According to PBEsol, ordered Ba$_{0.5}$Ca$_{0.5}$Hf$_{0.5}$Zr$_{0.5}$O$_3$ (Pmmm, orthorhombic) (P = 3 GPa) has a volume per atom of 13.8 Å³ per atom.

At the PBEsol level, SnTiBa$_2$O$_6$ (P4/mmm, tetragonal) (ε_[001] = -1%, uniaxial) shows an E$_{strained}$ − E$_{unstrained}$ of 1.130 meV per atom and a uniaxial stress (+ tensile, − compressive) of -2.554 GPa.

At the MACE-MPA-0 (machine-learned potential) level, Ruddlesden-Popper SnBa$_2$O$_4$ (I4/mmm, tetragonal) ((110) in-plane biaxial strain of -1.5%) shows a volume per atom of 16.7 Å³ per atom. In the lab, unstrained SnBa2O4 (I4/mmm) shows a volume of 16.17 Å³/atom (diffraction).

According to LDA, anatase-type ZrO$_2$ (I4$_1$/amd, tetragonal) has a volume per atom of 14.0 Å³ per atom. Measurements on ZrO2 (P21/c) find a volume of 11.88 Å³/atom (diffraction).

According to PBE+D3(BJ), SnWS$_4$ (P-6m2, hexagonal) has a ΔH$_f$ of -0.48 eV per atom.

According to r²SCAN, FeCsS$_2$ (Immm, orthorhombic) (ε_[010] = +1%, uniaxial) has a volume per atom of 29.8 Å³ per atom. Measurements on unstrained FeCsS2 (Immm) find a volume of 28.79 Å³/atom (diffraction).

At the PBEsol level, TaW$_2$Si$_3$ (Cm, monoclinic) shows a volume per atom of 14.7 Å³ per atom.

According to PET-OMat-S (machine-learned potential), B$_6$N$_5$P (R3, rhombohedral) ((0001) in-plane biaxial strain of -3.6%) has a volume per atom of 6.4 Å³ per atom.

At the PBEsol level, Sr2Ca2Bi2O (Imm2) shows an electron effective mass m* of 0.20 m0.

According to PET-OMAD-S+D3(BJ) (machine-learned potential), CaGe2O5 (P-1) (-1.5% uniaxial strain along [010]) has an E$_{strained}$ − E$_{unstrained}$ of 1.363 meV per atom and a uniaxial stress (+ tensile, − compressive) of 1.578 GPa.

According to HSE06@PBE, an isolated sheet of SiP (biaxial in-plane strain ε = +1%) has an ionization energy of 6.16 eV.

At the HSE06@PBE level, ZnCd$_2$CaO$_4$ (P1, triclinic) shows a calculated band gap of 2.06 eV.

According to r²SCAN, half-Heusler PdYSb has a polycrystalline shear modulus in the Voigt-Reuss-Hill approximation of 47.60 GPa, an E$_{Hill}$ of 122.5 GPa, an elastic stiffness constant C$_{11}$ of 154.5 GPa, an elastic stiffness constant C$_{12}$ of 66.63 GPa and an elastic stiffness constant C$_{44}$ of 50.22 GPa.

According to PET-OMAD-S+D3(BJ) (machine-learned potential), Al$_2$ZnO$_4$ spinel (Fd-3m, cubic) ((001) in-plane biaxial strain of -0.8%) has a volume per atom of 9.3 Å³ per atom. In experiments on unstrained Al2ZnO4 (Fd-3m), the volume is 9.44 Å³/atom (diffraction).

According to PET-MAD-S 1.6+D3(BJ) (machine-learned potential), BiNbLi$_2$O$_6$ (R3, rhombohedral) ((0001) in-plane biaxial strain of -1.5%) has a volume per atom of 11.2 Å³ per atom.

According to vdW-DF, rhombohedral Bi ((0001) in-plane biaxial strain of -0.5%) has a min. optical phonon freq. at Γ (imag. as negative) of 91.82 cm-1.

According to HSE06@PBE, ordered In$_{0.5}$Al$_{0.5}$N (P3m1, trigonal) (ε_[0001] = -0.75%, uniaxial) has a calculated band gap of 2.14 eV. When In0.5Al0.5N (alloy, wurtzite, P63mc) is measured, the optical gap is 2.56 eV (film, sputtered on sapphire, degenerate n-type 10^20-10^21 cm-3, Burstein-Moss shifted).

At the PET-MAD-S 1.6 (machine-learned potential) level, TaVO5 (C2/m) shows a volume per atom of 15.7 Å³ per atom. When TaVO5 (Pnma) is measured, the volume is 16.19 Å³/atom (diffraction).

At the r²SCAN level, calcite-type FeBO$_3$ (R-3c, rhombohedral) (ε_[0001] = +1.6%, uniaxial) (remark: not the ground state) shows a magnetic moment of 1.00 μB/atom.

At the SevenNet-l3i5 (machine-learned potential) level, ordered MnP$_{0.5}$As$_{0.5}$ (P-6m2, hexagonal) shows a polycrystalline shear modulus in the Voigt-Reuss-Hill approximation of 48.45 GPa, an E$_{Hill}$ of 125.8 GPa, an elastic stiffness constant C$_{11}$ of 147.8 GPa, an elastic stiffness constant C$_{12}$ of 86.04 GPa, an elastic stiffness constant C$_{13}$ of 81.81 GPa and an elastic stiffness constant C$_{33}$ of 140.6 GPa.

At the PBEsol level, MoNbCSi (Pmm2, orthorhombic) shows a volume per atom of 13.3 Å³ per atom.

At the PBE level, WCrGe2Si2 (Amm2) (+3% biaxial strain in the (001) plane) shows a calculated band gap of 0.00 eV.

At the r2SCAN+rVV10 level, ZrTe$_2$ (P-3m1, trigonal) shows an electronic DOS in a window of about ±0.2 eV centered on the Fermi energy of 0.209 states/eV per atom and an avg. Fermi velocity v$_F$ of 3.976 10⁵ m/s.

At the PBEsol level, Ir$_3$LaB$_2$ (P6/mmm, hexagonal) shows an electronic DOS in a window of about ±0.2 eV centered on the Fermi energy of 0.406 states/eV per atom.